First-principles data

Compound; Symmetry; System; Method; Remark; Result; measured
Hf2SnPtSe8; P2/m, No. 10; ε_[100] = +2.4%, uniaxial; r2SCAN+D3(BJ); without LO-TO splitting; highest Γ-point phonon frequency 241 cm-1; -
La4Cu3Zn; P4/mmm, No. 123; at a pressure of 8 GPa; DFT (r2SCAN); -; volume 22.1 A^3/atom; -
CdAlSbSe; R3m, No. 160; -; DFT (r2SCAN); -; volume 29.0 A^3/atom; -
SrCa3Cu2; P4mm, No. 99; -; DFT (r2SCAN); -; ρλ product along [001] 15.37 10⁻¹⁶ Ω m²; -
Be2CdZnTe2Se2; Pmm2, No. 25; -; DFT (r2SCAN); -; "lowest zone-center optical phonon frequency (negative if imaginary) 54.86 cm-1; average high-frequency dielectric constant 6.764; zero-frequency electronic refractive index (directional average) 2.601"; -
Ba4GeP; P4/mmm, No. 123; -; hybrid DFT (HSE06); -; ΔE_f -0.74 eV atom⁻¹; -
YNiIn2; Cmcm, No. 63; -; SOGGA11; -; volume 22.2 A^3/atom; volume = 20.52 Å³/atom (diffraction)
CaSrNF; R3m; -; hybrid DFT (HSE06); -; calculated VBM–CBM gap 2.64 eV; -
Ca4As2HBr; R-3m; -; DFT (r2SCAN); -; static dielectric constant 30.5; -
PbBi2S4; R-3m, No. 166; in the CaBi2S4 lattice; r2SCAN+rVV10; without LO-TO splitting; highest Γ-point phonon frequency 269 cm-1; -
MgHg2SSe2; P3m1; -; LAK; doubtful: it includes the strain energy of another functional's geometry; ΔE_f -0.32 eV atom⁻¹; -
Li5AuCu4; Cmmm, No. 65; -; PET-OMat-S (machine-learned potential); -; volume 13.5 A^3/atom; -
PbTi2O5; Pmmn, No. 59; at a pressure of 1.5 GPa; DFT (r2SCAN); -; static dielectric constant 28.6; -
o-HfO2; Pca2_1, No. 29; -; TPSS; doubtful: it includes the strain energy of another functional's geometry; ΔE_f -3.60 eV atom⁻¹; HfO2 (phase not stated): formation enthalpy = -271.5 kcal/mol (298 K)
LaInTe2; R3m, No. 160; ε_[11-20] = +2%, uniaxial; DFT (r2SCAN); -; static dielectric constant 28.7; -
Sc2GaN3; P-3m1, No. 164; +1% isotropic strain within the (0001) plane; hybrid DFT (HSE06); -; calculated VBM–CBM gap 1.85 eV; -
Sc2NiP; Amm2, No. 38; -; hybrid DFT (HSE06); -; "D(E) averaged from about 0.2 eV below to about 0.2 eV above E_F 0.390 states/eV per atom; Fermi velocity averaged over the Fermi surface 3.846 10⁵ m/s; Voigt–Reuss–Hill shear modulus 74.52 GPa; Hill-averaged Young's modulus 184.7 GPa; Hill-averaged Poisson ratio 0.239; polycrystalline P-wave velocity 6.978 km/s"; -
Rb2NaInF6; Fm-3m, No. 225; -; LDA+SOC; -; volume 15.1 A^3/atom; -
Rb4K4Se3S; Pm, No. 6; -; hybrid DFT (HSE06); -; "ω_max(Γ) of the simulation cell 176.6 cm-1; alloy formation enthalpy from the Pnma parent compounds RbKS and RbKSe 1.889 meV per atom"; -
Ga3PBi2; P3m1, No. 156; -; PET-OMAD-S (machine-learned potential); -; ΔE_f 0.00 eV atom⁻¹; -
CsK2RhCl6; R-3, No. 148; at a pressure of 6 GPa; hybrid DFT (HSE06); without LO-TO splitting; highest Γ-point phonon frequency 327 cm-1; -
MgHgSe2; P2_1/m, No. 11; -; DFT (r2SCAN); -; calculated VBM–CBM gap 0.92 eV; -
LaAgOSe; P4/nmm, No. 129; ε_[001] = -1%, uniaxial; r2SCAN+D3(BJ)-ATM; without LO-TO splitting; highest Γ-point phonon frequency 438 cm-1; -
AlInO2; I4mm; +2% uniaxial strain along [110], other dimensions held; r2SCAN+D4; -; "lowest zone-center optical phonon frequency (negative if imaginary) 202.7 cm-1; average high-frequency dielectric constant 4.446; zero-frequency electronic refractive index (directional average) 2.108"; -
Hf2ZrGeO8; I-42m; -; TASK; -; calculated VBM–CBM gap 5.59 eV; -
LaAuIn5; P4/mmm; -; SevenNet-l3i5 (machine-learned potential); -; volume 26.3 A^3/atom; -
PtNiCuAl3; P3m1, No. 156; ε_[1-100] = +2.4%, uniaxial; WC; -; D(E) averaged from about 0.2 eV below to about 0.2 eV above E_F 0.255 states/eV per atom; -
ZnO; P3m1, No. 156; +2.4% isotropic strain within the (0001) plane; PET-OMat-S (machine-learned potential); -; "strain energy 9.753 meV per atom; direction-averaged in-plane stress σ_ip (positive for tension) 5.200 GPa"; -
PdMn8; I4/mmm, No. 139; -; vdW-DF2; -; volume 12.0 A^3/atom; -
RhCu5; Cmmm, No. 65; sheared by +1.8% between the [100] and [001] axes; hybrid DFT (HSE06); -; "D(E) averaged from about 0.2 eV below to about 0.2 eV above E_F 0.271 states/eV per atom; strain energy 0.756 meV per atom; shear stress 1.125 GPa"; -
Ti2CuIn; P4/mmm, No. 123; -; hybrid DFT (HSE06); without LO-TO splitting; highest Γ-point phonon frequency 264 cm-1; -
Cd3AsBr2Cl; Pm, No. 6; -; PET-OMAD-S (machine-learned potential); -; "Voigt–Reuss–Hill shear modulus 5.65 GPa; Hill-averaged Young's modulus 15.01 GPa; Hill-averaged Poisson ratio 0.329; polycrystalline P-wave velocity 2.276 km/s; v_t (polycrystal) 1.149 km/s; θ_D from elastic constants 118.8 K"; -